[r²SCAN] BeZnSeTe (P3m1, no. 156): average κ_L at 300 K = 20.08 W m-1 K-1, lattice thermal conductivity perpendicular to the c axis at 300 K = 21.67 W m-1 K-1, c-axis κ_lat at 300 K = 16.89 W m-1 K-1, mean phonon thermal conductivity κ_ph at 300 K, excluding phonon-isotope scattering = 21.94 W m-1 K-1
[PET-MAD-S 1.6+D3(BJ) (machine-learned potential)] GaAl2P3 (P3m1, no. 156), biaxial ε_∥ = -1.2%, (0001) plane: average κ_L at 300 K = 55.71 W m-1 K-1, lattice thermal conductivity perpendicular to the c axis at 300 K = 62.72 W m-1 K-1, c-axis κ_lat at 300 K = 41.71 W m-1 K-1, mean phonon thermal conductivity κ_ph at 300 K, excluding phonon-isotope scattering = 57.24 W m-1 K-1
[PET-OMat-S (machine-learned potential)] SrCa2O3 (P-3m1, no. 164), 2 GPa: average κ_L at 300 K = 8.255 W m-1 K-1, lattice thermal conductivity perpendicular to the c axis at 300 K = 8.544 W m-1 K-1, c-axis κ_lat at 300 K = 7.675 W m-1 K-1, mean phonon thermal conductivity κ_ph at 300 K, excluding phonon-isotope scattering = 8.323 W m-1 K-1
[PET-OMat-S+D3(BJ) (machine-learned potential)] TaMnCoAl (F-43m, no. 216), 4.5 GPa: average κ_L at 300 K = 33.73 W m-1 K-1, mean phonon thermal conductivity κ_ph at 300 K, excluding phonon-isotope scattering = 33.73 W m-1 K-1
[PET-OMat-S (machine-learned potential)] 4H-ZnS, -2.4% strain applied along the [11-20] axis: average κ_L at 300 K = 27.54 W m-1 K-1, lattice thermal conductivity perpendicular to the c axis at 300 K = 28.56 W m-1 K-1, c-axis κ_lat at 300 K = 25.48 W m-1 K-1, mean phonon thermal conductivity κ_ph at 300 K, excluding phonon-isotope scattering = 29.84 W m-1 K-1 [observed: unstrained ZnS (F-43m): thermal conductivity 27 W/(m K) (300 K); unstrained ZnS (phase not stated): thermal conductivity 27 W/(m K) (300 K, pulse method); unstrained ZnS (wurtzite, P63mc): thermal conductivity 27 W/(m K) (in the basal plane)]
[r²SCAN] LiSrP (P-6m2, no. 187): average κ_L at 300 K = 4.231 W m-1 K-1, lattice thermal conductivity perpendicular to the c axis at 300 K = 4.074 W m-1 K-1, c-axis κ_lat at 300 K = 4.546 W m-1 K-1, mean phonon thermal conductivity κ_ph at 300 K, excluding phonon-isotope scattering = 4.261 W m-1 K-1
[r²SCAN] MgZn2O3 (I4/mmm, no. 139), biaxial ε_∥ = -1.6%, (001) plane: average κ_L at 300 K = 14.74 W m-1 K-1, lattice thermal conductivity perpendicular to the c axis at 300 K = 16.90 W m-1 K-1, mean phonon thermal conductivity κ_ph at 300 K, excluding phonon-isotope scattering = 15.06 W m-1 K-1
[r²SCAN] stannite BeCu2SnSe4 (I-42m) (remark: doubtful): average κ_L at 300 K = 6.828 W m-1 K-1, lattice thermal conductivity perpendicular to the c axis at 300 K = 7.215 W m-1 K-1, mean phonon thermal conductivity κ_ph at 300 K, excluding phonon-isotope scattering = 6.944 W m-1 K-1
[PET-MAD-S 1.6 (machine-learned potential)] zinc-blende MgSe (F-43m), -1.5% biaxial strain in the (110) plane: average κ_L at 300 K = 23.90 W m-1 K-1, mean phonon thermal conductivity κ_ph at 300 K, excluding phonon-isotope scattering = 26.31 W m-1 K-1
[r²SCAN] CdZn3Se4 (P-43m, no. 215): average κ_L at 300 K = 8.617 W m-1 K-1, mean phonon thermal conductivity κ_ph at 300 K, excluding phonon-isotope scattering = 8.891 W m-1 K-1
[PET-OMat-S (machine-learned potential)] CoAs2 (P21/c), +1% uniaxial strain along [010]: average κ_L at 300 K = 17.54 W m-1 K-1, mean phonon thermal conductivity κ_ph at 300 K, excluding phonon-isotope scattering = 17.54 W m-1 K-1 [observed: unstrained CoAs2 (P21/c): thermal conductivity 11.7 W/(m K) (polycrystal, 300 K, total thermal conductivity)]
[PET-OMat-S (machine-learned potential)] Cu2ZnSnS4 (I-4, no. 82): average κ_L at 300 K = 7.723 W m-1 K-1, lattice thermal conductivity perpendicular to the c axis at 300 K = 7.816 W m-1 K-1, c-axis κ_lat at 300 K = 7.536 W m-1 K-1, mean phonon thermal conductivity κ_ph at 300 K, excluding phonon-isotope scattering = 7.797 W m-1 K-1 [observed: thermal conductivity 4.72 W/(m K) (300 K), thermal conductivity 5.1 W/(m K) (single crystal, 295 K, 3-omega method)]
[PET-MAD-S 1.6 (machine-learned potential)] B2 BaTe: average κ_L at 300 K = 2.119 W m-1 K-1, mean phonon thermal conductivity κ_ph at 300 K, excluding phonon-isotope scattering = 2.132 W m-1 K-1
[PET-MAD-S 1.6+D3(BJ) (machine-learned potential)] In7AlAs8 (F-43m, no. 216): average κ_L at 300 K = 15.01 W m-1 K-1, mean phonon thermal conductivity κ_ph at 300 K, excluding phonon-isotope scattering = 15.03 W m-1 K-1
[r²SCAN] MgHgS2 (R3m, no. 160) (remark: doubtful): average κ_L at 300 K = 3.422 W m-1 K-1, c-axis κ_lat at 300 K = 1.623 W m-1 K-1
[PET-OMAD-S (machine-learned potential)] GaAl3N4 (R3m): average κ_L at 300 K = 122.7 W m-1 K-1, lattice thermal conductivity perpendicular to the c axis at 300 K = 157.0 W m-1 K-1, mean phonon thermal conductivity κ_ph at 300 K, excluding phonon-isotope scattering = 127.7 W m-1 K-1